Calculated properties

formula & symmetry & case & expt. & theory & calculated band gap [eV] \\
\hline
RbGaO2 & Fd-3m & (001)-plane biaxial strain: -1% & - & HSE06@PBE & 4.29 \\
Mg5LaY4 & P4/mmm & [100] axis strained uniaxially by -1.5% & - & optB88-vdW & 0.00 \\
Ba2ScTaO6 & P4/mmm & - & Ba2ScTaO6 (Fm-3m): band gap 4.66 eV (powder, diffuse reflectance) & DFT-r2SCAN & 1.50 \\
BeSiCO & I212121 & - & - & DFT-PBEsol & 1.25 \\